Simulation summary

Na4LiBr5 (I4/mmm) was studied in r2SCAN, where its elastic stiffness constant C$_{13}$ equals 11.02 GPa, its elastic stiffness constant C$_{33}$ equals 48.12 GPa and its elastic stiffness constant C$_{44}$ equals 11.96 GPa.

demicheleite-(Br) (bismuth thiobromide) was studied in r2SCAN+D3(BJ), where its cell parameter a equals 8.242 Å, its lattice constant b equals 4.060 Å, its c lattice constant equals 9.858 Å, its mass per unit volume equals 6.462 g/cm3 and its mean distance to the closest neighbouring atom equals 2.747 Å. Measurements on BiSBr (Pnma) find a = 8.155, b = 4.064, c = 9.86 Å (powder X-ray diffraction, on the paper's own axes) and a density of 6.83 g/cm³ (298 K, X-ray).

Within PBE+D3(BJ), SbVAs₂I₂ (P6̄m2) is found to have a DOS near E$_{F}$ (about ±0.2 eV) of 0.615 states/eV per atom, a spin polarisation of the electronic states near the Fermi level of 34.15 % and a highest spin magnetic moment among all atomic sites of 0.995 μB.

Sr$_{2}$ZrRuO$_{6}$ (I4/m, no. 87) was studied in PBEsol, where its formation energy equals -2.7 eV atom⁻¹.

zirconium(IV) telluride (ZrTe$_{2}$) (P-3m1, no. 164) was studied in PBE+D3(BJ), where its cell parameter a equals 3.875 Å, its c lattice constant equals 6.535 Å, its mass per unit volume equals 6.768 g/cm3, its mean distance to the closest neighbouring atom equals 2.887 Å, its shortest Te–X distance (X in the first shell) equals 2.887 Å and its largest Te–ligand distance in the first coordination shell equals 2.887 Å. Experimentally, it has a = 3.95 Å (CdI2 type) and a density of 6.38 g/cm³.

Within PET-OMat-S (machine-learned potential), In$_{2}$GaSb$_{3}$ (I-4m2, no. 119) is found to have a lowest q = 0 optical phonon frequency ν$_{opt}$ (minus sign if imaginary) of 35.87 cm^-1.

Within HSE06, Ba$_{3}$SiO (Pm-3m, no. 221) is found to have a calculated energy gap of 0.0 eV. As measured, Ba3SiO (orthorhombic inverse perovskite, Pnma) has a band gap of 0.62 eV (ceramic, 300 K, diffuse reflectance).

Within PET-OMat-S (machine-learned potential), ordered Mg$_{0.25}$Zn$_{0.75}$O (P3m1, no. 156) (+1.2% biaxial strain in the (11-20) plane) (remark: without LO-TO splitting) is found to have an ω$_{max}$(Γ) of 567 cm^-1.

yttrium orthoniobate (YNbO$_{4}$) (P2$_{1}$, no. 4) was studied in PBEsol (remark: doubtful: it includes the strain energy of another functional's geometry), where its formation energy equals -3.2 eV atom⁻¹.

Within MACE-MPA-0 (machine-learned potential), ZrSi$_{3}$O$_{8}$ (R3m, no. 160) is found to have a formation energy of -3.0 eV atom⁻¹.

Within PBE, ordered Mg$_{0.375}$Cd$_{0.125}$Zn$_{0.5}$O (Pm, no. 6) (at 12 GPa) is found to have a calculated direct gap E$_{g}$,dir of 1.581 eV.

Within CHGNet 0.3.0 (machine-learned potential), ordered Si$_{0.5}$Ge$_{0.5}$ (I-4m2, no. 119) is found to have an atomic volume of 17 Å^3/atom.

Sc$_{2}$TaVO$_{8}$ (I-4, no. 82) (-2% biaxial strain in the (001) plane) was studied in PBEsol, where its calculated direct gap E$_{g}$,dir equals 2.526 eV.

MgCoAu (Amm2, no. 38) (at 5 GPa) was studied in PBE, where its Fermi-level density of states equals 0.702 states/eV per atom, its spin polarisation of the electronic states near the Fermi level equals -51.43 % and its highest spin magnetic moment among all atomic sites equals 1.581 μB.

Within r2SCAN, KLaRu2O6 (I-42m) (-1.5% biaxial strain in the (001) plane) is found to have an atomic volume of 12 Å^3/atom.

Within EAM (force field), AgNi$_{2}$Al (P3m1, no. 156) (-2.4% biaxial strain in the (10-10) plane) is found to have an energy relative to the unstrained structure of 8.559 meV/atom and a mean biaxial stress (tension positive) of -4.104 GPa.

Cu$_{4}$SnN$_{4}$ (P-43m, no. 215) was studied in PBE, where its DOS near E$_{F}$ (about ±0.2 eV) equals 0.715 states/eV per atom.

PdNi$_{2}$ (Immm, no. 71) was studied in MEAM (force field), where its Voigt–Reuss–Hill shear modulus equals 69.74 GPa, its VRH Young's modulus equals 186.2 GPa, its isotropic Poisson ratio (VRH) equals 0.335, its longitudinal acoustic velocity (polycrystalline average) equals 5.305 km/s, its shear sound speed (polycrystalline) equals 2.645 km/s and its Debye temperature Θ$_{D}$ from the average sound velocity equals 381.4 K.

boron monophosphide (BP) (R-3m, no. 166) was studied in LDA, where its atomic volume equals 11 Å^3/atom. When BP (F-43m) is measured, the volume is 11.77 Å³/atom (diffraction).

Within PBEsol, an isolated sheet of germanium(II) selenide (GeSe) (+2% biaxial strain in its plane) is found to have an ionization energy of 4.6 eV.

YTaO4 (P-4m2) (at 12 GPa) was studied in PET-OMAD-S (machine-learned potential), where its atomic volume equals 11 Å^3/atom. When YTaO4 (P2/c) at ambient pressure is measured, the volume is 12.25 Å³/atom (diffraction).

w-boron nitride (P6$_{3}$mc, no. 186) (+1.5% biaxial strain in the (0001) plane) was studied in GW (G0W0@PBE), where its calculated energy gap equals 6.9 eV. When unstrained BN (phase not stated) is measured, the band gap is 6.4 eV (300 K, indirect).

zirconium dodecaboride (ZrB$_{12}$) (Fm-3m, no. 225) was studied in AM05, where its DOS near E$_{F}$ (about ±0.4 eV) equals 0.100 states/eV per atom.

Within PBEsol, ordered In$_{0.5}$Ga$_{0.5}$AlO$_{3}$ (R3, no. 146) is found to have an ε(0) of 13.

metallic silver (Ag) (R-3m, no. 166) was studied in PBEsol, where its DOS near E$_{F}$ (about ±0.2 eV) equals 0.277 states/eV per atom and its avg. Fermi velocity v$_{F}$ equals 13.01 10⁵ m/s.

Within PBEsol, SnSi$_{2}$ (I4/mmm, no. 139) (-2.25% biaxial strain in the (110) plane) (remark: doubtful) is found to have an energy relative to the unstrained structure of 10.78 meV/atom.

InCu3O2 (R-3m) (+3.6% biaxial strain in the (0001) plane) was studied in LDA, where its atomic volume equals 15 Å^3/atom.

Within r2SCAN, Co$_{6}$HfZr$_{2}$Si$_{6}$ (C2/m, no. 12) (-1.6% biaxial strain in the (001) plane) is found to have an atomic volume of 13 Å^3/atom.

An isolated sheet of ZrSnSe$_{4}$ (+2% biaxial strain in its plane) was studied in MS2, where its work function equals 6.1 eV.

HfTiN2 (C2/m) was studied in MACE-MPA-0 (machine-learned potential), where its atomic volume equals 11 Å^3/atom.

Within SevenNet-l3i5 (machine-learned potential), antiperovskite Co$_{3}$SnC (Pm-3m, no. 221) is found to have a formation energy of 0.0 eV atom⁻¹.

ScGaO$_{3}$ (C2/m, no. 12) was studied in LDA, where its m$_{e}$* equals 0.44 mₑ.